DFT results

Formula  Symmetry  Case  measured  Theory  Calculated bandgap [eV]
Ge2N2O  Cmc21, no. 36  -3% equibiaxial strain in (010)  -  HSEsol  4.27
anti-ThCr2Si2-type Er2BiO2  -  at a pressure of 4 GPa  -  DFT-PBEsol  0.00
ZnO  -  uniaxially strained by +1.5% along [11-20]  unstrained ZnO (P63mc): band gap = 3.37 eV (300 K)  HSE06@PBE  2.56
GeTeSe4  Cmmm, no. 65  at a pressure of 1.5 GPa  -  DFT-PBE  0.00
In3GaAs2Sb2  Cm  +1.2% biaxial strain in the (010) plane  -  DFT-r2SCAN  0.00
ordered Sc0.5Al0.5N  P3m1, no. 156  -3% equibiaxial strain in (0001)  -  DFT-PBEsol  2.85
YScGa2N4  R-3m, no. 166  -  -  DFT-PBEsol  1.26
Y2Ge2Te5  P-3m1  -  -  DFT-PBEsol  0.85
oP10-FeB4  -  +3% (010) biaxial strain, out-of-plane dimension fixed  unstrained FeB4 (Pnnm): band gap = 0 eV (a metal, no gap)  vdW-DF-C09  0.00
ordered In0.5Ga0.5S0.25Se0.75  P3m1, no. 156  uniaxially strained by +0.5% along [1-100]  -  PBE+D4  0.36
Al2GaP2As  P3m1, no. 156  [11-20] axis strained by +2%, remaining dimensions unchanged  -  DFT-PBE  1.18
Ba3GeSe4  Pm-3m, no. 221  -  -  DFT-r2SCAN  1.08
ZrMoCS  P-6m2, no. 187  constrained to the TiMoCS lattice  -  PW91  0.00
In2Te5  I4/m, no. 87  -  -  HSE06@PBE  1.64
ordered WS1.75Se0.25  P3m1, no. 156  -  -  PBE0@PBE  1.85
AlBiO4  P3121, no. 152  -  -  revTPSS  1.41
ordered Sn0.25Ge0.25Si0.5O2  Pm, no. 6  -  -  HSE06@PBE  4.20
AsSb  Cmc21, no. 36  -  AsSb (R3m): band gap = 0 eV (metallic, no gap)  rev-vdW-DF2  0.00
ordered PbS0.5Se0.5  R-3m, no. 166  -  PbS0.5Se0.5 (alloy, Fm-3m): band gap = 0.33 eV (300 K)  vdW-DF-cx  0.44
tetragonal PbTiO3  -  -  -  GW (G0W0@PBE)  3.48
ordered In0.5Al0.5N  P-6m2, no. 187  -  In0.5Al0.5N (alloy, wurtzite, P63mc): optical gap = 2.56 eV (film, sputtered on sapphire, degenerate n-type 10^20-10^21 cm-3, Burstein-Moss shifted)  HSE06@PBE  1.79
CrO3  Ama2, no. 40  -  optical gap = 2.0 eV  r2SCANh  2.91
In3PSb2  I-4m2, no. 119  -  -  LAK  0.19
ordered Ga0.75Al0.25N  Pm, no. 6  -  Ga0.75Al0.25N (alloy, amorphous): optical gap = 4.1 eV (film, from transmission cutoff near 300 nm, UV-visible transmission)  HSE06@PBE  3.74